Calculated properties

formula, symmetry, case, method, remark, result, expt.
CsAsF4, C2, -, HSEsol+SOC, doubtful, direction-averaged hole mass m_h (harmonic mean) 5.356 m0, -
Pd4CuAl3, "P4/mmm, tetragonal", "(110) slab, 10.7 Å thick film", r2SCAN+SOC, -, E_vac − E_F 4.8 eV, -
ZrTaCo2Ni2, Imm2, -, BEEF-vdW, -, E_f -0.2 eV/atom, -
Zr6B2CS3, "C2/m, monoclinic", "(100) slab, 22.5 Å thick film", BEEF-vdW, -, E_vac − E_F 3.8 eV, -
MoRh2Zn, P4/mmm, "(110) surface, 3.9 Å film", DFT (r2SCAN), -, γ_surf 2.4 J/m2, -
Fe5AlSi4, "P4/mmm, tetragonal", "(101) slab, 10.8 Å thick film", DFT (PBEsol), -, nearest-neighbor distance averaged over all atoms 2.327 Å; slab thickness between the outermost nuclei 10.25 Å; shortest interatomic distance 2.256 Å, -
ZrTi2Se6, C2/m, -, r2SCAN+D3(BJ), -, lattice parameter a 16.24 Å; b lattice parameter 3.628 Å; unit cell dimension c 7.572 Å; volumetric mass density 5.126 g/cc; nearest-neighbor distance averaged over all atoms 2.564 Å; conventional-cell β 106.3 °, -
Pt7SbS8, "P1, triclinic", middle pair, hybrid DFT (HSE06), -, computed occupied-unoccupied gap 0.000 eV, -
Zr2Si (dizirconium silicide), "I4/mmm, tetragonal", -, r2SCAN+SOC, -, computed VBM–CBM gap 0.0 eV, "Zr2Si (tetragonal, I4/mcm): band gap = 0 eV (metallic, no gap)"
LuBiO2, "R-3m, rhombohedral", "(11-20) slab, 6.8 Å thick film", DFT (PBEsol), -, density of states N(E) averaged over approximately E_F ± 0.2 eV 0.132 states/eV per atom, -
La6Sn2Te3S, P-1, "Sr substituting for La (next to 2 S, 1 Sn and 3 Te), 1 in 18", PET-MAD-S 1.6 (machine-learned potential), -, ΔE_sub -0.1 eV, -
Zr2TaMoC4, "R3m, rhombohedral", "(11-20) slab, 8.0 Å thick film", DFT (PBEsol), -, E_vac − E_F 3.6 eV, -
ordered In0.4Al0.6P, "C2, monoclinic", "(100) slab, 4.4 Å thick film", DFT (r2SCAN), -, ionization potential (IP) 5.0 eV, -
D011 nickel trialuminide, -, "(001) slab, 9.6 Å thick film", DFT (PBEsol), -, density of states N(E) averaged over approximately E_F ± 0.2 eV 0.408 states/eV per atom, -
Y4CTe2, C2/m, "(110) surface, 10.9 Å film", BEEF-vdW, -, E_vac − E_F 2.9 eV, -
Zr2Se3Te, C2/m, "sheet, 2 layers", HSE06+D3, -, computed direct band gap 0.638 eV, -
Au3Ag7, P-1, "Ni substituting for Au (next to 10 Ag and 2 Au), 1 in 9", DFT (PBEsol), -, ΔE_sub 0.8 eV, -
Li2CdSiSe3Te, "Cm, monoclinic", -, HSE12, -, computed VBM–CBM gap 2.7 eV, -
Rb5H3Cl2, "C2/m, monoclinic", -, r2SCAN+D4, -, E_f -1.1 eV/atom, -
millerite (NiS), R3m, -, DFT (r2SCAN), -, mean atomic volume 14 Å³ per atom, volume = 14.02 Å³/atom (diffraction)
HgSn3SbAs, "P2_1/m, monoclinic", "(100) slab, 8.7 Å thick film", DFT (PBEsol), -, E_vac − E_F 4.2 eV, -
TaVCo, "P4/nbm, tetragonal", -, DFT (r2SCAN), -, E_f -0.1 eV/atom, -
UPd2Si2, "Fmmm, orthorhombic", -, DFT (r2SCAN), -, density of states N(E) averaged over approximately E_F ± 0.4 eV 0.890 states/eV per atom; largest atomic spin magnetic moment 2.330 Bohr magnetons, "UPd2Si2 (ThCr2Si2 type, I4/mmm): ordered moment = 1.9 μB (for U, 8 K, elastic neutron scattering)"
CrIr3, "Pm-3m, cubic", -, DFT (r2SCAN), -, density of states N(E) averaged over approximately E_F ± 0.2 eV 0.661 states/eV per atom; mean Fermi velocity ⟨v_F⟩ 5.983 10⁵ m/s; spin polarization near E_F 41.32 %; largest atomic spin magnetic moment 2.409 Bohr magnetons, -